Calculated properties

LaRuAl3 (Pm-3m) | N12 | volume per atom: 20.2 Å³ per atom
Cr2Ru3Rh3Zn4 (Pmmm, No. 47), 2/2 SL | MACE-MPA-0 (machine-learned potential) | volume per atom: 13.6 Å³ per atom
NbTaAl (P63/mmc, No. 194) | DFT-PBEsol | volume per atom: 16.8 Å³ per atom
NiSi2 (Fm-3m, No. 225) | HISS | volume per atom: 12.7 Å³ per atom [experimental value: volume 13.17 Å³/atom (diffraction)]
La2ZnCdSi2 (Pc, No. 7), 2/2 SL | DFT-r2SCAN | volume per atom: 23.8 Å³ per atom
BiTaO4 (P2/c, No. 13) | DFT-PBEsol | volume per atom: 13.2 Å³ per atom [experimental value: BiTaO4 (Pnna): volume 13.72 Å³/atom (diffraction)]
CdSe (Fm-3m) | CHGNet 0.3.0 (machine-learned potential) | volume per atom: 24.3 Å³ per atom [experimental value: CdSe (P63mc): volume 28.05 Å³/atom (diffraction)]
AlAg (P-3m1), 4 + 4 superlattice | PET-MAD-S 1.6 (machine-learned potential) | volume per atom: 16.7 Å³ per atom [experimental value: AlAg (R-3m): volume 17.18 Å³/atom (diffraction)]
In2Se2TeS (Cm, No. 8), 1/1 SL | DFT-r2SCAN | volume per atom: 27.9 Å³ per atom
zircon-type GdVO4 | DFT-PBEsol | volume per atom: 13.5 Å³ per atom [experimental value: volume 13.63 Å³/atom (diffraction)]
K2Ga2O2TeS (Pmm2, No. 25), 1/1 SL | DFT-PBEsol | volume per atom: 22.7 Å³ per atom
CoPdSi2 (P21, No. 4) | DFT-r2SCAN | volume per atom: 12.2 Å³ per atom
Fr2PtH2 (I4/mmm, No. 139) | PET-MAD-S 1.6+D3(BJ) (machine-learned potential) | volume per atom: 27.4 Å³ per atom
BaAg2SbAs (I4mm, No. 107), 3/3 SL | DFT-r2SCAN | volume per atom: 25.7 Å³ per atom
La2AgAuIn6 (P4mm, No. 99), 1/1 SL | DFT-PBEsol | volume per atom: 24.8 Å³ per atom
LiNaTaNbSe6 (Amm2, No. 38), 2/2 SL | PET-OMat-S (machine-learned potential) | volume per atom: 35.7 Å³ per atom